Simulation summary

When ordered Ta0.5Nb0.5N [Pmm2] is calculated with r²SCAN (remark: without LO-TO splitting), the ω_max(Γ) is 596 1/cm. We ran HSE06 on Cs2VI3F [Immm] (uniaxially strained by +2% along [010]) (remark: without LO-TO splitting) and found that its ω_max(Γ) is 254 1/cm. We ran EAM (force field) on W [P6/mmm] (remark: doubtful: it relaxed to a cell whose proportions differ from the given one's by over 8%; without LO-TO splitting) and found that its ω_max(Γ) is 185 1/cm. We ran r²SCAN on Ba2NH [P-3m1] (remark: without LO-TO splitting) and found that its ω_max(Γ) is 694 1/cm. When Al3GaP2As2 [Amm2] is calculated with r2SCAN+D3(BJ) (remark: without LO-TO splitting), the ω_max(Γ) is 430 1/cm. We ran PET-MAD-S 1.6 (machine-learned potential) on Sn2HfGeN4 [Cm] (remark: without LO-TO splitting) and found that its ω_max(Γ) is 793 1/cm. We ran PBEsol on BaPb3S4 [Cmmm] (uniaxially strained by +1.6% along [010]) (remark: without LO-TO splitting) and found that its ω_max(Γ) is 246 1/cm. When Cs3SeO4H [P-43m] is calculated with LDA (remark: without LO-TO splitting), the ω_max(Γ) is 828 1/cm. When K2NiF4-type Ba2ZrO4 is calculated with PBEsol (remark: without LO-TO splitting), the ω_max(Γ) is 532 1/cm. We ran HSE12s on LiScCuAl [F-43m] (on the lattice of LiScAuAl) (remark: without LO-TO splitting) and found that its ω_max(Γ) is 391 1/cm. We ran SevenNet-l3i5 (machine-learned potential) on Rh2Ni3 [Immm] (remark: without LO-TO splitting) and found that its ω_max(Γ) is 231 1/cm. When Fr2MoOBr5 [I4mm] is calculated with PBEsol (remark: without LO-TO splitting), the ω_max(Γ) is 959 1/cm. When Sc4HfTiCo6 [I4/mmm] is calculated with PBEsol (remark: without LO-TO splitting), the ω_max(Γ) is 300 1/cm. We ran PBEsol on YAgSe2 [C2] (remark: without LO-TO splitting) and found that its ω_max(Γ) is 195 1/cm. We ran MACE-MPA-0 (machine-learned potential) on ordered Pt5Sn0.5Ge0.5 [P-1] (remark: without LO-TO splitting) and found that its ω_max(Γ) is 186 1/cm. When ScCo2Sn [Fm-3m] (at 20 GPa) is calculated with optB86b-vdW (remark: without LO-TO splitting), the ω_max(Γ) is 309 1/cm. We ran r²SCAN on Ta2Ti3Mn [R-3m] (remark: without LO-TO splitting) and found that its ω_max(Γ) is 362 1/cm. We ran r²SCAN on K3TaSeTe3 [R3m] (uniaxially strained by +2.4% along [1-100]) (remark: without LO-TO splitting) and found that its ω_max(Γ) is 281 1/cm. We ran r2SCAN+D3(BJ) on HfSnSe4 [C2/m] (on the lattice of HfSnS4) (remark: without LO-TO splitting) and found that its ω_max(Γ) is 256 1/cm. We ran r²SCAN on hexagonal ZrO (+1.8% shear deformation between [0001] and [1-100]) (remark: without LO-TO splitting) and found that its ω_max(Γ) is 530 1/cm. We ran PBEsol on AuCuGa2O4 [P-6m2] (at 4 GPa) (remark: without LO-TO splitting) and found that its ω_max(Γ) is 748 1/cm. We ran PBEsol on W2TiSiC4 [P3m1] (+1% biaxial strain in the (0001) plane) (remark: without LO-TO splitting) and found that its ω_max(Γ) is 721 1/cm. We ran PBEsol on CdO [P63mc] (remark: without LO-TO splitting) and found that its ω_max(Γ) is 457 1/cm. Experimentally, CdO (rocksalt, Fm-3m) has a highest zone-centre phonon of 262 cm⁻¹ (infrared measurements). We ran PBEsol on Sr2CrNbO6 [C2/m] (uniaxially strained by +3% along [010]) (remark: not the ground state; without LO-TO splitting) and found that its ω_max(Γ) is 792 1/cm. We ran CHGNet 0.3.0 (machine-learned potential) on In7PAs6 [R3m] (at 4 GPa) (remark: doubtful: it relaxed to a cell whose proportions differ from the given one's by over 8%; without LO-TO splitting) and found that its ω_max(Γ) is 270 1/cm. We ran r²SCAN on ordered Mg0.25Cd0.75Te [P3m1] (uniaxially strained by +2% along [1-100]) (remark: without LO-TO splitting) and found that its ω_max(Γ) is 256 1/cm. When YCu4Ga [Cmmm] is calculated with PET-OMAD-S (machine-learned potential) (remark: without LO-TO splitting), the ω_max(Γ) is 273 1/cm. We ran HSE06 on Cd4Zn3S6Se [R3m] (at 2 GPa) (remark: without LO-TO splitting) and found that its ω_max(Γ) is 344 1/cm. We ran PBEsol on K2SeI4 [I4/mmm] (+2.25% shear deformation between [001] and [110]) (remark: without LO-TO splitting) and found that its ω_max(Γ) is 156 1/cm. When CsRbBr2 [R-3m] (at 3 GPa) is calculated with PBEsol (remark: without LO-TO splitting), the ω_max(Γ) is 114 1/cm. We ran PBEsol on ZrAl2Si [I4/mmm] (remark: without LO-TO splitting) and found that its ω_max(Γ) is 337 1/cm. When ScHfRh2 [Fm-3m] is calculated with HSE06 (remark: without LO-TO splitting), the ω_max(Γ) is 240 1/cm.